DFT results

Experiment gives Be3N2 (Ia-3) a band gap of 3.8 eV (film, ellipsometry). DFT-PBEsol gives β-beryllium nitride (10-10) (9.8 Å film) a calculated Eg (direct) of 2.954 eV.
DFT-HSE06 gives Li2NbO3 (010) (C2/m, monoclinic) (13.2 Å film) a calculated Eg (direct) of 2.156 eV.
HSE06@PBE predicts that cubic ruthenium diselenide (001) (12.0 Å film) has a calculated Eg (direct) of 1.393 eV.
DFT-HSE06 predicts that InAlS2 (100) (C2, monoclinic) (15.0 Å film) has a calculated Eg (direct) of 1.716 eV.
HISS gives a sheet of Zr2Sn3S7Se3 (Cm) (2 layers) a calculated Eg (direct) of 2.121 eV.
DFT (LDA) gives Tl2HSBr (100) (P2_1/m, monoclinic) (18.0 Å film) a calculated Eg (direct) of 1.740 eV.
DFT-HSE06 predicts that CsAgTeS3 (001) (P2_1/c, monoclinic) (4.1 Å film) has a calculated Eg (direct) of 1.396 eV.
rev-vdW-DF2 predicts that a free-standing 2D crystal of AgSCO3F3 (R-3, rhombohedral) (1 layer) has a calculated Eg (direct) of 3.333 eV.
DFT-HSE06 gives the (11-20) surface of CsSnSb (P63mc) (9.0 Å film) a calculated Eg (direct) of 0.972 eV.
HSEsol gives CsZnBr3 (001) (C2/m, monoclinic) (11.6 Å film) a calculated Eg (direct) of 5.178 eV.
BEEF-vdW predicts that a free-standing 2D crystal of InSbTe3 (Pnma, orthorhombic) (2 layers) has a calculated Eg (direct) of 0.883 eV.
HISS+SOC gives the (001) surface of LiCdBO3 (P-1) (16.5 Å film) a calculated Eg (direct) of 5.394 eV.
DFT-HSE06 predicts that Hg3Zn2Se2Te3 (Cm, monoclinic) has a calculated Eg (direct) of 0.468 eV.
DFT-HSE06 predicts that the (100) surface of SrAu2SiSe4 (I222) (6.6 Å film) has a calculated Eg (direct) of 3.307 eV.
When bulk GaAs0.5Sb0.5 (alloy, F-43m) is measured, the band gap is 0.81 eV. HISS gives the (100) surface of Ga2AsSb (Pmn21) (10.4 Å film) a calculated Eg (direct) of 1.425 eV.
N12-SX predicts that the (100) surface of CsAlH2 (Cmcm) (8.9 Å film) has a calculated Eg (direct) of 0.539 eV.